{"compound": "PtPd2Fe3", "space_group": "Cmmm", "method": "r2SCAN meta-GGA", "sizes of spin moments (with spin-orbit coupling, Fe) [μB]": 3.26, "sizes of spin moments (with spin-orbit coupling, Pd) [μB]": 0.38, "sizes of spin moments (with spin-orbit coupling, Pt) [μB]": 0.42, "net spin moment (with spin-orbit coupling) [μB per formula unit]": 10.54}
{"compound": "Au2La4N", "space_group": "Cmce", "method": "r2SCAN meta-GGA", "interband ε2 (0.5 eV)": 54, "interband ε2 (0.75 eV)": 30, "interband ε2 (1 eV)": 28, "interband ε2 (1.25 eV)": 25, "interband ε2 (1.5 eV)": 21, "interband ε2 (2 eV)": 12}
{"compound": "CaNa4Ge2Se6", "space_group": "C2", "method": "r²SCAN+rVV10", "electron effective mass [m_e]": 0.72}
{"compound": "C10H6Cl2N2O2", "space_group": "P2_1/c", "method": "r²SCAN+rVV10", "volume [Å³/atom]": 11.2, "lab value": "volume = 11.74 Å³/atom (173 K, diffraction)"}